Computed values

Calculations on a Srᵢ⁰ center in BaSr₄ [#166] (Sr-rich limit, 35-atom supercell) with LAK (remark: doubtful: it includes the strain energy of another functional's geometry) yield a formation energy of 1.9 eV.
Calculations on CoMo₂S₄ [#12] with PET-OMat-S (machine-learned potential) yield a formation energy of -0.6 eV per atom.
With PBE, we obtain for Al6As3SbP2 [Cm] (remark: doubtful) a mean electron effective mass of 0.32 electron masses.
With PBEsol, we obtain for a v_Mn⁰ center (4-fold site) in AuMn₂NiSb₂ [#160] (24-atom simulation cell) a density of states within about 0.4 eV of the Fermi level of 0.306 states/eV per atom, a spin polarisation near the Fermi level of 42.51 %, a net spin moment of the cell of 29.03 μB and a largest spin moment on one atom of 3.774 μB.
With PBEsol, we obtain for the (11-20) surface of TaNbN [P3m1] (4.6 Å film) a surface energy of 2.9 J/m².
Calculations on the Cd₂IP (112̄0) surface [#156] (4.3 Å thick) with HSE06@PBE yield a calculated band gap of 3.0 eV.
With r2SCAN, we obtain for the 2H-silicon carbide (101̄0) surface [#186] (hydrogen-terminated film, 5.4 Å thick) an electron affinity of 1.4 eV.
Calculations on an Oᵢ⁰ center in carbon (C) [#141] (32-atom supercell at -1% (001) epitaxial strain) with HSE06@PBE yield a calculated widest gap near the Fermi level of 5.038 eV and a calculated gap between filled and empty levels of 5.038 eV. Experimentally, C (diamond, Fd-3m) has a band gap of 5.45 eV (undoped).
Calculations on a neutral As-on-Ga antisite (next to 3 As and 1 P) in Ga4PAs2Sb [P3m1] (32-atom cell) with PBE yield a mean outward shift of the defect site's first shell of neighbours of 0.103 Å and a largest shift of a host atom of 0.131 Å.
Calculations on the AsIn₃Sb₂ (100) surface [#119] (9.1 Å thick) with LDA (remark: doubtful: it includes the strain energy of another functional's geometry) yield a surface energy of 0.5 J/m².
With r2SCAN, we obtain for C₅WZr₄ [#166] a density of states within about 0.4 eV of the Fermi level of 0.207 states/eV per atom.
Calculations on a Cl_Se center in a sheet of MoS₂Se₂W (25% Cl-doped, at an in-plane biaxial strain of +2.25%) with LDA (remark: doubtful) yield a work function of 4.3 eV.
Calculations on MoS₅SeW₂ [#8] with PBE yield a calculated band gap of 0.8 eV.
Calculations on a sheet of WMoTeS3 with PBE (remark: doubtful) yield an ionization potential of 4.8 eV.
With LDA, we obtain for CoCuV [#107] (remark: doubtful) a density of states within about 0.2 eV of the Fermi level of 1.158 states/eV per atom.
Calculations on SeTe₃Zr₂ [#156] with LDA yield a density of states within about 0.4 eV of the Fermi level of 0.520 states/eV per atom.
With PBEsol, we obtain for a (001) slab of iron monoboride (FeB) (~8 Å thick, outermost Fe replaced by Ni) a work function of 5.1 eV.
Calculations on the (101̄0) face of gallium nitride (GaN) (8.4 Å thick) with revPBE+D3(BJ) yield an electron affinity of 3.9 eV. In experiments on it, the electron affinity is 4.06 eV ((10-10) face, scanning tunnelling spectroscopy in vacuum).
With PBEsol, we obtain for SSe₂TeZn₄ [#6] a density of 5.245 g/cm³, a mean distance to the nearest neighbour of 2.411 Å, a lattice constant a of 6.949 Å, a lattice constant b of 4.021 Å, a lattice constant c of 6.953 Å and a β of the conventional cell of 109.3 °.
With PBEsol, we obtain for the AgAs₂NiSr (100) surface [#119] (4.3 Å thick) a mean distance to the nearest neighbour of 2.523 Å, a distance between the film's outermost nuclei of 3.262 Å and a shortest distance between two atoms of 2.336 Å.
Calculations on a Hg_In center in AsInPt₅ [#123] (sublattice concentration 1/4) with PET-OMat-S (machine-learned potential) yield a substitution energy of 1.7 eV.
Calculations on the (110) face of europium monoxide (EuO) [#225] (8.8 Å thick) with r2SCAN (remark: doubtful) yield a density of states within about 0.2 eV of the Fermi level of 0.619 states/eV per atom and a spin polarisation near the Fermi level of 99.19 %.
Calculations on the Al₅GaN₆ (101̄0) surface [#157] (4.7 Å thick) with LDA (remark: doubtful: it includes the strain energy of another functional's geometry) yield a surface energy of 2.6 J/m².
Calculations on Mn substituting for Pt in Pt [Fm-3m] (1 in 27) with PET-OMat-S (machine-learned potential) yield a substitution energy of -1.7 eV.